Computed values

Calculations on stannite Cu2CdSiTe4 with DFT (r2SCAN) yield a C33 of 70.66 GPa, a C44 of 33.10 GPa, a ν_VRH of 0.327, a speed of sound (longitudinal, polycrystalline) of 4.024 km s⁻¹, an isotropic aggregate VS of 2.042 km s⁻¹ and a θD from elastic constants of 224.4 K.

With DFT-PBEsol, we obtain for Zr2N2O in I4/mmm a static dielectric constant of 14.8.

With DFT (r2SCAN), we obtain for ordered AuMg0.5Zn0.5 in P4/mmm (on the lattice of Au2AgZn) (remark: doubtful) an average electron speed at the Fermi level of 11.73 10⁵ m/s.

Calculations on TaSi in P213 with DFT (LDA) (remark: doubtful: it includes the strain energy of another functional's geometry) yield a formation enthalpy of -0.49 eV atom⁻¹.

With r2SCAN+rVV10, we obtain for CuNi2InSb in P3m1 a formation enthalpy of -0.13 eV atom⁻¹.

Calculations on Cs2BaSn2Te4 in C2/m with DFT (LDA) yield an average electron effective mass of 0.25 m_0.

Calculations on Cd5ZnSe4Te2 in Cm with CAM-B3LYP yield a calculated band gap of 3.66 eV.

Calculations on Mg3Mn2HgTe6 in P3m1 with LDA+U (remark: not the ground state) yield a volume per atom of 32.3 Å3/atom.

Calculations on Pb3Sn2SeTe4 in I4mm with DFT-PBEsol yield a formation enthalpy of -0.36 eV atom⁻¹.

Calculations on TiNbAl6 in P4/mmm with WC yield a formation enthalpy of -0.42 eV atom⁻¹.

With PET-OMat-S (machine-learned potential), we obtain for Pd2Co3In3 in P-62m a formation enthalpy of 0.04 eV atom⁻¹.

Calculations on B1 beryllium monoxide with DFT (r2SCAN) yield a mass per unit volume of 3.489 g cm⁻³, a mean NN distance of 1.812 Å, a unit cell dimension a of 3.624 Å and a closest interatomic contact involving beryllium of 1.812 Å. In the lab, BeO (P63mc) shows a density of 3000 kg/m³ (300 K).

With DFT (r2SCAN), we obtain for BaMg2Sb2 in Fddd a volume per atom of 33.3 Å3/atom. In the lab, BaMg2Sb2 (P-3m1) shows a volume of 31.92 Å³/atom (diffraction).

Calculations on Ba2Sr3CaO6 in C2/m with DFT (r2SCAN) yield a highest Γ-point phonon frequency of the simulation cell of 406.3 cm^-1.

Calculations on AgCuSc2Se4 in I-42m with hybrid DFT (HSE06) yield a calculated smallest direct gap of 2.396 eV and a hole conductivity effective mass (directional harmonic mean) of 1.216 m_0.

With DFT (r2SCAN), we obtain for SrCu2GaSn in Imm2 a lowest Γ-point phonon frequency excluding acoustic modes (imaginary reported as negative) of 70.59 cm^-1.